Formula; Symmetry; Case; Theory; Volume [Å³ per atom]; experiment
pyrite-type PbO2; -; -; DFT-r2SCAN; 13; PbO2 (P42/mnm): volume 13.88 Å³/atom (diffraction)
B2S3; R-3c; -; r²SCAN+rVV10; 18; B2S3 (P21/c): volume 20.04 Å³/atom (diffraction)
AlN0.933As0.067; P63mc; random alloy; DFT-r2SCAN; 11; -
Ta2RhS6; C2/m; -; r²SCAN+rVV10; 19; -
NiPtBi4; P2/m; -; r²SCAN+rVV10; 26; -
CoW2Cl10; Cc; -; r²SCAN+U+rVV10; 24; -
PtPb; P6_3/mmc; -; DFT-r2SCAN; 22; volume 21.49 Å³/atom (diffraction)
AgIn0.75Al0.25Te2; I-42d; substitutionally disordered alloy; r²SCAN+rVV10; 33; -